Simulation summary

r2SCAN+D3(BJ) predicts that Bi2Te3 (space group Pnma) has an energy of formation of -0.22 eV per atom. Experimentally, Bi2Te3 (R-3m) has a formation enthalpy of -79.21 kJ/mol, or -0.1642 eV/atom (powder, 298 K, EMF of concentration cells). MACE-MPA-0 (machine-learned potential) predicts that alpha-PbO2-type GeO2 (space group Pbcn) has an energy of formation of -1.75 eV per atom. Measurements on GeO2 (phase not stated) find a formation enthalpy of -580 kJ/mol (298 K). vdW-DF-cx predicts that orthorhombic Rh3W (space group Pmmn) (remark: doubtful: it includes the strain energy of another functional's geometry) has an energy of formation of -0.27 eV per atom. r2SCAN+rVV10 predicts that Ti4Ni2P3 (space group Amm2) has an energy of formation of -1.16 eV per atom. HSE predicts that monoclinic ScLa3As4Te4 (space group Pm) has an energy of formation of -1.40 eV per atom. r²SCAN predicts that LaSO (space group Cmce) (remark: doubtful: it includes the strain energy of another functional's geometry) has an energy of formation of -2.95 eV per atom. PET-MAD-S 1.6 (machine-learned potential) predicts that monoclinic NbRb2Br2I4 (space group C2/m) has an energy of formation of -1.38 eV per atom. rVV10 predicts that monoclinic Sn3NbS8 (space group C2/m) has an energy of formation of -0.63 eV per atom. HSE predicts that rhombohedral InAg3Au (space group R3m) (remark: doubtful: it includes the strain energy of another functional's geometry) has an energy of formation of 0.01 eV per atom. DFT-LDA predicts that tetragonal Cu2PtCo (space group P4mm) (remark: doubtful: it includes the strain energy of another functional's geometry) has an energy of formation of 0.02 eV per atom. GGA-PBEsol predicts that monoclinic HgPb2O2Cl2 (space group C2/m) has an energy of formation of -1.03 eV per atom. r2SCAN-L predicts that LaRh2B2N (space group I4/mmm) (remark: doubtful: it includes the strain energy of another functional's geometry) has an energy of formation of -1.00 eV per atom. r²SCAN predicts that orthorhombic IrTaGe (space group Pnma) has an energy of formation of -0.50 eV per atom. r²SCAN predicts that orthorhombic Co5Mn (space group Amm2) (remark: doubtful: it includes the strain energy of another functional's geometry) has an energy of formation of 0.15 eV per atom. PET-OMAD-S (machine-learned potential) predicts that TaSn2 (space group Fddd) has an energy of formation of -0.09 eV per atom. r²SCAN gives monoclinic Pt7CoGe4 (space group Pm) an energy of formation of -0.26 eV per atom. GGA-PBEsol gives tetragonal Al4La2SrBaO12 (space group I4/mmm) an energy of formation of -3.09 eV per atom. GGA-PBEsol predicts that orthorhombic PbCdAsSb (space group I212121) has an energy of formation of 0.11 eV per atom. TM predicts that monoclinic NiRu4Si5 (space group C2/m) (remark: doubtful: it includes the strain energy of another functional's geometry) has an energy of formation of -0.65 eV per atom. r²SCAN gives rhombohedral Tl2Pd3Se2 (space group R-3m) an energy of formation of -0.40 eV per atom. LAK gives monoclinic SnPb5Se6 (space group P2/m) (remark: doubtful: it includes the strain energy of another functional's geometry) an energy of formation of -0.62 eV per atom. r²SCAN predicts that monoclinic Al6NiTa (space group C2) has an energy of formation of -0.27 eV per atom. rev-vdW-DF2 gives W2B3 (space group Imm2) (remark: doubtful: it includes the strain energy of another functional's geometry) an energy of formation of -0.31 eV per atom. r²SCAN predicts that rhombohedral Ti2Hf5C3N4 (space group R3m) has an energy of formation of -1.55 eV per atom.